Calculated properties

## TaNbO5 (Pm), +2% uniaxial strain along [001]
HSE06@PBE results
computed band gap: 3.83 eV

## Nd₂Ti₂O₅Se (P4/mmm)
SevenNet-l3i5 (machine-learned potential) results
bulk modulus: 131 GPa

## ordered TiCl₁.₅Br₁.₅, 2D form
DFT (r2SCAN) results
remark: doubtful
electron affinity: 5.04 eV

## LaOCl (P4/nmm)
PET-OMat-S (machine-learned potential) results
volume: 19.9 Å³ per atom
observed: volume = 19.46 Å³/atom (diffraction)

## InB7N8 (Cmm2)
PET-MAD-S 1.6+D3(BJ) (machine-learned potential) results
lowest optical phonon at the zone centre (negative if imaginary): -313.6 cm⁻¹

## ScIn₂AlN₄ (P-42m)
DFT-PBE results
volume: 14.2 Å³ per atom

## Au₃Sb₄Sn₂ (P-3m1)
PET-OMat-S (machine-learned potential) results
formation energy: -0.02 eV per atom

## MnTe (P6₃/mmc), +3% biaxial strain in the (11-20) plane, other dimensions held
WC results
remark: doubtful
density of states within about 0.2 eV of the Fermi level: 0.240 states/eV per atom

## Cd₆Se₅Te (R3), +3% uniaxial strain along [0001], other dimensions held
r2SCAN+D3(BJ) results
hole mass (harmonic mean over directions): 0.260 m_e

## TaPt₃Se₈ (P2/m), +2.4% biaxial strain in the (100) plane
PBE+D3(BJ) results
longest distance from Se to its first shell of neighbours: 2.623 Å
strain normal to the (100) plane: -3.616 %

## La₃Ge₂N₃O₄ (I-4m2)
r2SCAN+D3(BJ) results
hole mass (harmonic mean over directions): 1.078 m_e

## Ba₂TiPbO₆ (P4/mmm), at 2.5 GPa
DFT-PBE results
lattice constant a: 4.168 Å
lattice constant c: 8.284 Å
density: 7.220 g/cm³
mean distance to the nearest neighbour: 2.188 Å
shortest distance from Ti to its first shell of neighbours: 1.916 Å
longest distance from Ti to its first shell of neighbours: 2.084 Å

## ScBN₂ (Cm)
DFT-PBE results
remark: doubtful
mean electronic relative permittivity: 7.079

## SnHfSi₂Se₈ (Pmmm)
DFT-PBE results
density: 5.450 g/cm³
mean distance to the nearest neighbour: 2.535 Å
lattice constant a: 3.780 Å
lattice constant b: 8.744 Å
lattice constant c: 9.082 Å
mean distance from the Se site to its first shell of neighbours: 2.664 Å

## In4S3Te3 (C2/m)
PBE+D3(BJ) results
mean distance from the In site to its 6 nearest neighbours: 2.851 Å

## B1 ZnO
DFT-PBE results
formation energy: -1.29 eV per atom
observed: ZnO (zincite, P63mc): formation enthalpy = -348.3 kJ/mol, or -1.805 eV/atom (298 K)

## anti-NiAs-type NbN, started as NiAs type
DFT-PBE results
density of states within about 0.2 eV of the Fermi level: 0.305 states/eV per atom
mean Fermi velocity: 4.610 10⁵ m/s
energy relative to the rocksalt structure: -20.48 meV/atom

## Si-XII, +1% uniaxial strain along [0001]
DFT-PBEsol results
lowest optical phonon at the zone centre (negative if imaginary): 119.2 cm⁻¹

## Sr₂OI₂ (Cmmm)
DFT-PBEsol results
computed band gap: 2.29 eV

## GeSiN₂O (P2₁), -2% biaxial strain in the (100) plane
DFT-PBE results
energy relative to the unstrained cell: 7.769 meV/atom
mean in-plane stress, positive in tension: -4.527 GPa

## SnO, 2D form, +4% biaxial strain in its plane
DFT (r2SCAN) results
ionization energy: 5.54 eV

## ordered Ta₀.₃₇₅Nb₀.₆₂₅N (Imm2), -1.2% uniaxial strain along [001]
DFT-PBE results
volume: 10.7 Å³ per atom

## Ba₂La₂CuO₆ (I4/mmm)
PET-OMat-S (machine-learned potential) results
elastic constant C44: 37.03 GPa

## ordered Sn₀.₅Ge₀.₅ (F-43m), -1% uniaxial strain along [111]
DFT-PBE results
density of states within about 0.2 eV of the Fermi level: 0.057 states/eV per atom
energy relative to the unstrained cell: 0.740 meV/atom
uniaxial stress, positive in tension: -0.782 GPa

## TaVO4 (P21/c), on the lattice of TaNbO4
DFT-PBEsol results
mean distance to the nearest neighbour: 1.996 Å
mean distance from the V site to its 6 nearest neighbours: 2.045 Å

## GaAl₂B₂N₅ (R3m), -3.6% uniaxial strain along [0001]
DFT-PBE results
lowest optical phonon at the zone centre (negative if imaginary): 112.0 cm⁻¹
mean electronic relative permittivity: 4.980
long-wavelength refractive index (mean over directions): 2.232
birefringence (extraordinary less ordinary index): -0.086

## MgCdGa (I-4m2), on the lattice of MgCdSi
DFT-PBEsol results
computed band gap: 0.00 eV

## YNiC2 (Amm2)
DFT-PBEsol results
density of states within about 0.2 eV of the Fermi level: 0.322 states/eV per atom
mean Fermi velocity: 3.527 10⁵ m/s

## Cd₃SeTe₂ (P3m1), P3m1 order with 17% unlike pairs
DFT-PBEsol results
density: 5.834 g/cm³
mean distance to the nearest neighbour: 2.723 Å
lattice constant a: 4.481 Å
lattice constant c: 21.98 Å

## ScNbNi₂ (Pm), -2.4% uniaxial strain along [100]
PET-OMat-S (machine-learned potential) results
volume: 15.3 Å³ per atom

## NiFe (R-3m)
AM05 results
remark: doubtful: it includes the strain energy of another functional's geometry
formation energy: 0.02 eV per atom

## Al7GaN4P4 (Pm), +1.5% shear strain between [010] and [001]
hybrid DFT (HSE06) results
remark: doubtful: the step to a band edge, which was taken from another method's bands, may not hold here
computed band gap: 0.36 eV